Simulation summary

When MnSi (P213) is measured, the formation enthalpy is -14.48 kcal/mol (298 K). FeSi-type manganese monosilicide was studied in r2SCAN meta-GGA, where its heat of formation equals -0.33 eV atom⁻¹.

cesium hexafluorostannate [P-3m1] was studied in HSE06 hybrid DFT, where its heat of formation equals -2.86 eV atom⁻¹.

Experiment gives LiNiO2 (R-3m) a formation enthalpy of -593.2 kJ/mol (powder, 298 K, high-temperature oxide melt drop solution calorimetry). lithium nickelate [P2_1/c] was studied in r²SCAN+U, where its heat of formation equals -1.50 eV atom⁻¹.

In the lab, NiFe2O4 (Fd-3m) shows a formation enthalpy of -1084 kJ/mol, or -1.6057 eV/atom (298 K). Within r2SCAN meta-GGA, NFO [Pmma] is found to have a heat of formation of -1.52 eV atom⁻¹.

LiPtZn2 [Fm-3m] was studied in r2SCAN meta-GGA, where its heat of formation equals -0.59 eV atom⁻¹.

Li14Ba2Pt3 [R32] was studied in r2SCAN meta-GGA, where its heat of formation equals -0.26 eV atom⁻¹.

Fe7Rh2Ga [P4/mmm] was studied in r2SCAN meta-GGA, where its heat of formation equals -0.22 eV atom⁻¹.

CdIn2O4 [Imma] was studied in r2SCAN meta-GGA, where its heat of formation equals -1.62 eV atom⁻¹.

AgMn2FeSe4 [I-42m] was studied in r2SCAN meta-GGA, where its heat of formation equals -0.62 eV atom⁻¹.

Within DFT (PBE), ScTi2Nb [Fm-3m] is found to have a heat of formation of 0.14 eV atom⁻¹.

YScCu2Al [P4_2/mnm] was studied in r2SCAN meta-GGA, where its heat of formation equals -0.34 eV atom⁻¹.

LiIrSiO4 [Imma] was studied in r2SCAN meta-GGA, where its heat of formation equals -1.97 eV atom⁻¹.

Nb2Se [P4/nmm] was studied in vdW-DF-cx, where its heat of formation equals -0.55 eV atom⁻¹.

Within r2SCAN meta-GGA, Cs3TaSe6 [P1] is found to have a heat of formation of -1.07 eV atom⁻¹.

In experiments on CuFeS2 (tetragonal, I-42d), the formation enthalpy is -190.4 kJ/mol (298 K). copper iron sulfide [Pmc2_1] was studied in r2SCAN meta-GGA, where its heat of formation equals -0.53 eV atom⁻¹.

BaY(BO3)(CO3) [P2_1/m] was studied in DFT (PBE), where its heat of formation equals -2.68 eV atom⁻¹.

Mg2MnO3 [Cmc2_1] was studied in r²SCAN+U, where its heat of formation equals -2.60 eV atom⁻¹.

Within DFT (PBE), AuPS4 [P4_2/mcm] is found to have a heat of formation of -0.19 eV atom⁻¹.

lithium metaplumbate [C2/c] was studied in r2SCAN meta-GGA, where its heat of formation equals -1.57 eV atom⁻¹.

LiAlH2 [C2/c] was studied in r2SCAN meta-GGA, where its heat of formation equals -0.14 eV atom⁻¹.

TlPd2Se3 [P-3m1] was studied in r²SCAN+rVV10, where its heat of formation equals -0.45 eV atom⁻¹.

Within r²SCAN+rVV10, AgVCl6 [C2/c] is found to have a heat of formation of -1.11 eV atom⁻¹.

Within r2SCAN meta-GGA, Cs3InH6 [Fm-3m] is found to have a heat of formation of -0.17 eV atom⁻¹.

Within r2SCAN meta-GGA, LiCe2Cu2Si3 [Cmcm] is found to have a heat of formation of -0.57 eV atom⁻¹.

lanthanum nickel manganite [I4/m] was studied in r²SCAN+U, where its heat of formation equals -2.84 eV atom⁻¹.

Within r²SCAN+rVV10, BaLa2O4 [Pnma] is found to have a heat of formation of -3.49 eV atom⁻¹.

Within r²SCAN+rVV10, KTaSe3 [C2/m] (no spin) is found to have a heat of formation of -1.06 eV atom⁻¹.

LiAlP2O7 [P2_1] was studied in HSE06 hybrid DFT, where its heat of formation equals -2.60 eV atom⁻¹.

Within HSE06 hybrid DFT, CsNa2AuS2 [C2/c] is found to have a heat of formation of -1.00 eV atom⁻¹.

Within r2SCAN meta-GGA, NbMo3O11 [Cm] is found to have a heat of formation of -2.26 eV atom⁻¹.

Tl2NiPdF6 [P4/mmm] was studied in r²SCAN+U, where its heat of formation equals -1.93 eV atom⁻¹.

Within r²SCAN+U, sodium hexafluoroferrate(III) [P2_1/c] is found to have a heat of formation of -2.90 eV atom⁻¹.